Calculated properties

Task: estimate the MS0 result for Th3Te3H3IBr2 (Cm).
Answer: hole mass (harmonic mean over directions) 0.898 m_e

Q: What does EAM (force field) give for TiNiPd2 (P4/mmm) (under 3 GPa pressure) (remark: without LO-TO splitting)?
A: The top optical phonon is 289 cm⁻¹.

Q: What does SCAN+rVV10 give for Ti5Al2 (C2/m)?
A: The volume is 16.5 Å³ per atom.

Q: What does rev-vdW-DF2 give for CdTi2C (R3m)?
A: The volume is 14.9 Å³ per atom.

Task: estimate the PBEsol result for CdZn4Te5 (R3m) (remark: without LO-TO splitting).
Answer: top optical phonon 196 cm⁻¹

Q: What does MEAM (force field) give for L12 Pt3Al (biaxial ε∥ = +1.6%, (110) plane)?
A: The lowest optical phonon at the zone centre (negative if imaginary) is 120.7 cm⁻¹.

Q: What does LDA give for TaNbP2 (Pmm2)?
A: The density of states within about 0.2 eV of the Fermi level is 0.111 states/eV per atom.

Task: estimate the mBEEF result for AgPt2Ga (I4/mmm).
Answer: density of states within about 0.2 eV of the Fermi level 0.257 states/eV per atom and mean Fermi velocity 10.03 10⁵ m/s

Task: estimate the r²SCAN-L result for sodium hydrosulfide (Cmcm).
Answer: calculated smallest direct gap 3.643 eV

Task: estimate the HSE06 result for Bi2Te3S (P1).
Answer: calculated band gap 0.43 eV

Task: estimate the r²SCAN+rVV10+SOC result for Ti2CSi (Imm2) (remark: doubtful: the cells may differ in a second way, such as a distortion that only some of them made, so their differences needn't come from the stated change).
Answer: density of states within about 0.2 eV of the Fermi level 0.814 states/eV per atom and mean Fermi velocity 2.159 10⁵ m/s

Q: What does r²SCAN give for TaAg2Ga3 (P4mm)?
A: The energy of formation is 0.09 eV per atom.

Q: What does PBEsol give for Ca5Se4Te (I4/m) (-3% biaxial strain in the (001) plane, other dimensions held)?
A: The energy relative to the unstrained cell is 21.62 meV/atom and the mean in-plane stress, positive in tension is -4.755 GPa.

Task: estimate the rev-vdW-DF2 result for NbNi3 (Pmmn).
Answer: volume 12.2 Å³ per atom
In the lab, NbNi3 (Pmmn) shows a volume of 12.32 Å³/atom (diffraction).

Q: What does r²SCAN give for Ca5S4Se (I4/mmm) (remark: doubtful)?
A: The mean electron mass is 0.42 electron masses.

Task: estimate the LDA result for InGa2N3 (Imm2) (+2% biaxial strain in the (100) plane).
Answer: energy relative to the unstrained cell 11.06 meV/atom and mean in-plane stress, positive in tension 7.226 GPa

Q: What does PET-OMat-S (machine-learned potential) give for LaInAl (P6_3/mmc) (remark: without LO-TO splitting)?
A: The top optical phonon is 259 cm⁻¹.

Q: What does HSE06 give for CrNi2Ag (P4/mmm) (under 2.5 GPa pressure)?
A: The calculated band gap is 0.00 eV.

Q: What does HISS+SOC give for K2NaInI4 (P2/m) (under uniaxial strain of +1.5% in the [010] direction)?
A: The calculated smallest direct gap is 3.645 eV.

Task: estimate the r²SCAN result for Mg2Zn2S3Se (Pm) (-0.8% uniaxial strain along [010]).
Answer: calculated smallest direct gap 2.845 eV

Q: What does HSE06 give for SrAg4 (I4/mmm)?
A: The volume is 23.1 Å³ per atom.

Task: estimate the PBEsol result for Mg3Ti4Al (P4/mmm) (on the lattice of Mg3Sc4Al) (remark: doubtful).
Answer: net moment 0.11 μB per atom

Task: estimate the r²SCAN+D3(BJ)-ATM result for Sr2ScNbO6 (R-3).
Answer: volume 13.0 Å³ per atom

Task: estimate the r²SCAN result for MgSi4 (I4/m).
Answer: volume 15.6 Å³ per atom

Q: What does r²SCAN give for ZrPt2 (Immm) (on the lattice of NbPt2) (remark: without LO-TO splitting)?
A: The top optical phonon is 209 cm⁻¹.

Q: What does PBEsol give for Sr2LuAgF8 (I4/mmm)?
A: The volume is 14.8 Å³ per atom.

Q: What does HSE06 give for ReRu2 (P6_3/mmc)?
A: The density of states within about 0.2 eV of the Fermi level is 0.560 states/eV per atom.

Task: estimate the PBEsol result for CaTlO6Cl (P312) (remark: without LO-TO splitting).
Answer: top optical phonon 649 cm⁻¹

Task: estimate the HISS result for InGa3AlN5 (R3m).
Answer: calculated smallest direct gap 2.859 eV

Task: estimate the PET-OMat-S+D3(BJ) (machine-learned potential) result for C2F6O3 (P-1) (under 4.5 GPa pressure).
Answer: lowest optical phonon at the zone centre (negative if imaginary) 59.37 cm⁻¹

Task: estimate the PBEsol result for Li3TaSe2Te2 (Cmm2) (under uniaxial strain of +1.5% in the [010] direction).
Answer: energy relative to the unstrained cell 0.239 meV/atom and uniaxial stress, positive in tension 0.163 GPa

Q: What does PET-MAD-S 1.6 (machine-learned potential) give for Mg2HfO4 (Fd-3m) (at 16 GPa)?
A: The volume is 10.4 Å³ per atom.